DFT results

Sr4ZrO6 in R-3c / DFT-r2SCAN / net magnetic moment μ: 0.00 μB per atom
Li2ZnMnF6 in R3, temperature: 300 / DFT-r2SCAN / 4-phonon to total scattering rate ratio for heat-carrying modes (phonon BTE, r2SCAN, 300 K): 12.5 % / phonon mean free path at which the normalized cumulative κ_L reaches 0.5 (BTE with r2SCAN, T = 300 K): 12.4 nm
Zn2Fe3CrO8 in R-3m / r²SCAN+U / modulus of rigidity: 76 GPa / Young's modulus E: 200 GPa
chalcopyrite zinc tin arsenide in I-42d / G0W0@HSE06 with spin-orbit coupling / E_inv (G0W0, negative for inverted bands): 0.78 eV / energy margin of the class assignment at the G0W0 level: 0.78 eV
MnSn3 in P-1 / DFT-r2SCAN / volume per atom: 24.2 A^3/atom
YAlN2 in Pmc21, (010)-oriented surface / DFT-r2SCAN / surface formation energy: 1.60 J/m^2
Zr2TiN2 in Immm, double counting: following, bands: r2scan, kelvin: 600, wavelength: 633 / r²SCAN+DMFT at 600 K with no U on the anions, paramagnetic, from the conductivity under 0.5 eV / plasma energy ħω_p from σ_1(ω) below 0.5 eV in dynamical mean-field theory: 4.70 eV
HgGaSbTe in R3m / r²SCAN+rVV10 / phonon mean free path at which the normalized cumulative κ_L reaches 0.5 (BTE with r2SCAN, T = 300 K): 14.1 nm / 4-phonon to total scattering rate ratio for heat-carrying modes (phonon BTE, r2SCAN, 300 K): 30.0 %
Ba2CoSi2O7 in P-421m / r²SCAN+U / crystal density: 4.53 g/cm³ / ΔE vs. competing phases: -18 meV per atom
Zn3CrN4 in Pmn21 / PET-OMAD, Reuss's bound at 300 K, on a structure that the potential relaxed and DFT didn't / Reuss bulk modulus at room temperature from a machine-learning interatomic potential: 154.6 GPa
Mg3Au2Zn in P-3m1 / DFT-r2SCAN / second-highest principal plasma energy divided by the highest: 1 / flat-surface solar absorptance: 14 % / visible light transmittance of a film 10 nm thick: 22 % / plasmonic FOM (−Re ε/Im ε) at 633 nm: 2.11 / reflectivity R(λ = 633 nm): 86 % / polarised reflectance contrast ΔR at 633 nm: 2 points
Sc3Zn2Al in Cmmm / DFT-PBEsol / modulus of rigidity: 44 GPa / Young's modulus E: 111 GPa
beta-Al2TiO5 in Cmcm / PBE0 / heat of formation: -3.17 eV/atom [experiment: formation enthalpy -629.9 kcal/mol, or -3.414 eV/atom (298 K)]
LiCd2InSe4 in Pmn21, temperature: 300, carriers: holes, doping: 19 / DFT-r2SCAN / effective polar optical phonon energy ħω_po: 25 meV / AMSET input longitudinal modulus: 60 GPa
Ho2Rh5B4 in Fmmm / DFT-r2SCAN / phonon-limited resistivity at room temperature along the most conductive direction (r2SCAN): 38.75 μΩ cm
Sr14Sn3As12 in R3 / r²SCAN+rVV10 / heat of formation: -1.24 eV/atom
Ta5Ga3B in P63/mcm / DFT-r2SCAN / second-highest principal plasma energy divided by the highest: 0.75 / flat-surface solar absorptance: 46 % / visible light transmittance of a film 10 nm thick: 19 % / plasmonic FOM (−Re ε/Im ε) at 300 nm: 0.00 / reflectivity R(λ = 300 nm): 44 % / polarised reflectance contrast ΔR at 300 nm: 2 points
IrSbTe in P213, (100)-oriented surface / DFT-r2SCAN / ionization potential: 4.98 eV
AgBSe2 in I-42d / evGW0 from r²SCAN / minimum direct band gap (evGW0): 2.91 eV
Gd3ScO6 in Ia-3 / DFT-r2SCAN / modulus of rigidity: 63 GPa / Young's modulus E: 164 GPa
Ta3GaC in Cmcm / DFT-r2SCAN / smallest principal plasma frequency: 2.70 eV / ħω_p (largest principal component): 3.89 eV / plasma frequency for light polarized along a: 3.47 eV / intraband plasma frequency for b-axis polarisation: 2.70 eV / c-axis plasma energy ħω_p: 3.89 eV / rms Fermi velocity: 4.14 10⁵ m/s
baddeleyite-type niobium oxynitride in P21/c / r²SCANh / volume per atom: 10.6 A^3/atom [experiment: volume 10.65 Å³/atom (diffraction)]
Ba6PtAg in C2 / DFT-r2SCAN / volume per atom: 53.7 A^3/atom
Fe4CoGe in P4/mmm / DFT-PBEsol / computed band-gap energy: 0.00 eV
MgHgZn2S4 in I-42m, (103) surface / DFT-r2SCAN / surface formation energy: 0.61 J/m^2
scheelite-type strontium molybdate / Boltzmann equation in the hybrid HSE06 / coherence fraction κ_C/κ_L at room temperature (HSE06, BTE): 9.43 % / κ_L,max/κ_L,min at room temperature (HSE06, BTE): 1.16 / HSE06 lattice thermal conductivity along the least conductive direction at room temperature: 2.75 W/(m·K) / avg. phonon linewidth/frequency (300 K, BTE, HSE06): 2.26 % / average lattice thermal conductivity at room temperature from the Boltzmann transport equation (HSE06): 3.04 W/(m·K) [experiment: thermal conductivity 4.04 W/(m K) (in the basal plane, 295 K, quoted from Flournoy and Brixner 1965)]
full-Heusler Co2MnAl, (210)-oriented surface / DFT-r2SCAN / workfunction: 4.34 eV
Mg2ZnS3 in Cc / r²SCAN+rVV10 / crystal density: 2.72 g/cm³ / ΔE vs. competing phases: 48 meV per atom / cohesive energy (E_coh): 3.82 eV/atom
MgCdZn2Te4 in I-42m / HSEsol / computed minimum vertical gap between the valence and conduction bands: 2.16 eV / computed band gap including spin-orbit coupling: 1.86 eV / crystal density: 5.27 g/cm³ / ΔE vs. competing phases: 15 meV per atom
Ag2MgSiTe4 in I-42m / r²SCANh (remark: without LO-TO splitting) / ω_max(Γ): 359 cm^-1
Ga7AlP8 in F-43m / G0W0 with spin-orbit coupling / computed band-gap energy: 2.38 eV
ditantalum boride (Ta2B) in I4/mcm, (312)-oriented surface / DFT-r2SCAN / surface formation energy: 3.39 J/m^2